Simulation summary

compound  symmetry  case  functional  remark  result  measured
MgZnO2  Pmn2_1  +1.6% biaxial strain parallel to (001)  DFT (PBE)  without LO-TO splitting  ω_max(Γ) 518 cm^-1  -
matlockite-type BaFI  P4/nmm  -  HSE06@PBE  -  computed minimum vertical band gap 4.809 eV  -
palladium diphosphide (PdP2)  C2/c  -  r2SCAN meta-GGA  -  volume per atom 16.8 Å³ per atom  -
magnesium dioxide (MgO2)  R-3m  -  DFT (PBE)  -  computed VBM–CBM gap 2.34 eV  MgO2 (Pa-3): optical gap = 4.41 eV (nanostructure, UV-Vis absorption)
Ga3AlP4  Amm2  pressurized to 4.5 GPa  PBE+D3  -  orientationally averaged effective hole mass (harmonic average) 0.248 mₑ  -
In2GaAlO4  P-3m1  -  DFT-LDA  -  heat of formation -2.06 eV per atom  -
HfSn3S6Se2  Cm  -  DFT (PBE)  -  computed minimum vertical band gap 0.399 eV  -
molybdenum(IV) selenide (MoSe2)  -  sheet, +2.25% equibiaxial in-plane strain  DFT (PBEsol)  -  orientationally averaged effective hole mass (harmonic average) 0.581 mₑ; energy relative to the unstrained structure 12.99 meV/atom; mean in-plane 2D stress (positive = tensile) 2.971 N/m  -
HfTi3O8  Immm  +1.5% biaxial strain parallel to (001)  HSE06 hybrid DFT  -  computed VBM–CBM gap 3.44 eV  -
HfZr2MoC2N2  Cm  +2.25% biaxial strain parallel to (001)  DFT-LDA  -  density of electronic states g(E) within roughly 0.2 eV on either side of the Fermi level 0.491 states/eV per atom  -
SiGe  I-4m2  -  WC  -  density of electronic states g(E) within roughly 0.2 eV on either side of the Fermi level 0.370 states/eV per atom; mean Fermi velocity ⟨v_F⟩ 13.18 10⁵ m/s  -
ZrTa2C3  C2/m  -  DFT (PBE)  -  density of electronic states g(E) within roughly 0.4 eV on either side of the Fermi level 0.283 states/eV per atom  -
α-GeTe  R3m  -  DFT (PBE)  -  heat of formation -0.09 eV per atom  formation enthalpy = -7.8 kcal/mol (298 K)
ditantalum pentoxide (Ta2O5)  I4/mmm  -  HSE06@PBE  -  computed VBM–CBM gap 3.43 eV  Ta2O5 (orthorhombic): band gap = 4.1 eV
Pd4Al3Pb  R3  -  DFT (PBE)  -  density of electronic states g(E) within roughly 0.2 eV on either side of the Fermi level 0.212 states/eV per atom  -
In2GaAlP4  P-4m2  -1% biaxial strain parallel to (001)  GW (G0W0 from PBE)  -  computed minimum vertical band gap 2.016 eV  -
GaAlSb2  P3m1  -1.5% biaxial strain parallel to (11-20)  DFT-LDA  without LO-TO splitting  ω_max(Γ) 334 cm^-1  -
BaSrHfSnO6  Pmmm  uniaxial strain ε = +0.8% along [010]  r2SCAN+SOC  -  CBM effective mass 0.36 mₑ  -
W2S3Se  -  sheet  DFT (PBEsol)  -  heat of formation -0.83 eV per atom  -
TiMo2NbS8  P3m1  uniaxial strain ε = -1% along [1-100]  PBE+D3(BJ)  -  density of electronic states g(E) within roughly 0.4 eV on either side of the Fermi level 0.296 states/eV per atom; energy relative to the unstrained structure 1.117 meV/atom; uniaxial normal stress (compression negative) -1.807 GPa  -
LaYAl2O6  I-42m  +0.8% uniaxial strain along [100]  DFT (PBEsol)  -  volume per atom 10.5 Å³ per atom  -
Ge5Si  P3m1  +2.25% biaxial strain in the (11-20) plane, other dimensions held  DFT (PBE)  -  mean nearest-neighbor separation 2.493 Å; d_min(Si–first shell) 2.474 Å; longest Si bond length in the first coordination shell 2.509 Å  -
NiAs-type PtPb  -  -  SCAN  -  density of electronic states g(E) within roughly 0.2 eV on either side of the Fermi level 0.475 states/eV per atom; mean Fermi velocity ⟨v_F⟩ 8.010 10⁵ m/s  -
Pt8Ge3Si5  Pm  shear strain of +3% between the [010] and [100] directions  PET-MAD-S 1.6 (machine-learned potential)  -  energy relative to the unstrained structure 0.980 meV/atom; shearing stress (τ) 1.181 GPa  -